Calculated properties

Task: estimate the DFT-PBE result for Ba4Ta2O9 (P63/m) (remark: doubtful: it includes the strain energy of another functional's geometry).
Answer: enthalpy of formation -2.92 eV per atom

Q: What does DFT (LDA) give for a two-dimensional (2D) nanosheet of BiSbI5Br (remark: doubtful)?
A: The EA is 4.05 eV.

Task: estimate the DFT-PBEsol result for a neutral Y vacancy defect (VY) (site 2 of 2) in Y2Sc3AlN6 (P3m1) (36-atom supercell) (remark: doubtful: the moment doesn't fit the electron count, so bands are partly filled on this k-mesh).
Answer: cell spin magnetic moment 1.8 μ_B and largest on-site spin moment 0.240 μ_B

Q: What does DFT-r2SCAN give for the (11-20) InGaNAs surface (R3m) (film thickness 7.2 Å)?
A: The ionization potential (IP) is 4.81 eV.

Task: estimate the DFT-PBE result for the (11-20) In2GaAs2Sb surface (P3m1) (film thickness 8.8 Å).
Answer: EA 4.04 eV

Q: What does PBE+D3(BJ) give for a sheet of WMoSSe3 (Pmn21) (4 layers)?
A: The cleavage energy is 0.60 J m-2.

Q: What does DFT-PBEsol give for a substitutional Sb dopant (SbSe) in gray selenium (Se) (1 out of 27)?
A: The lattice parameter along the a axis is 4.032 Å, the cell parameter along the c axis is 5.132 Å, the avg. dopant–NN distance (2 neighbors) is 2.658 Å and the change in average atomic volume is -0.239 %.

Q: What does PBE+D3(BJ) give for an I-on-S substitution (IS) in CuBiSCl2 (Cmcm) (1 out of 6)?
A: The computed max. energy gap near EF is 0.450 eV and the computed gap between the highest occupied and lowest unoccupied levels is 0.000 eV.
As measured, undoped CuBiSCl2 (Cmcm) has a band gap of 1.44 eV (polycrystal, optical transmission).